DFT results

- LiLa2FeO6 (lithium lanthanum iron oxide) (space group R-3), W-for-Fe substitution (W_Fe), 1 of 4 replaced: PBEsol (remark: not the ground state) computed widest gap near the Fermi level 0.981 eV, computed gap between filled and empty levels 0.000 eV
- TeO3 (tellurium(VI) oxide) (space group R-3c), Ta-for-Te substitution (Ta_Te), doped with 25% tantalum: WC computed widest gap near the Fermi level 1.579 eV, computed gap between filled and empty levels 0.000 eV [experiment: undoped TeO3 (VF3-type rhombohedral (phase I, beta-TeO3), R-3c): band gap 3.25 eV (powder)]
- SrSiO3 (space group Pm-3m), In substituting for Sr, 1 in 8: HSE06 computed widest gap near the Fermi level 2.576 eV, computed gap between filled and empty levels 1.351 eV, net spin moment of the cell 1 μB, largest spin moment on one atom 0.478 μB
- BaPdNiO4 (barium palladium nickel oxide) (space group Imma), La-for-Ba substitution (La_Ba), 1 of 4 replaced: HSE06 (remark: doubtful: the moment doesn't fit the electron count, so bands are partly filled on this k-mesh) computed widest gap near the Fermi level 0.235 eV, computed gap between filled and empty levels 0.000 eV, net spin moment of the cell 8 μB, largest spin moment on one atom 1.699 μB
- CoTeMoO6, neutral vacant O site (Vac_O) (1-fold site) in a sheet, supercell of 36 atoms: HSE06 (remark: not the ground state) computed widest gap near the Fermi level 1.793 eV, computed gap between filled and empty levels 1.793 eV, net spin moment of the cell 12 μB, largest spin moment on one atom 2.696 μB
- Ba3ZrTi2O9 (space group Amm2), neutral Zr interstitial, 30-atom cell: r2SCAN (remark: doubtful: the moment doesn't fit the electron count, so bands are partly filled on this k-mesh) computed widest gap near the Fermi level 2.373 eV, computed gap between filled and empty levels 0.000 eV
- Na2AgP (sodium silver phosphide) (space group Cmcm), K-for-Na substitution (K_Na), 1 of 16 replaced: PBEsol computed widest gap near the Fermi level 0.638 eV, computed gap between filled and empty levels 0.638 eV
- BaO6Cl2 (space group Fdd2), F-for-O substitution (F_O) (site 2 of 3), 1 of 24 replaced: PBEsol computed widest gap near the Fermi level 3.387 eV, computed gap between filled and empty levels 0.864 eV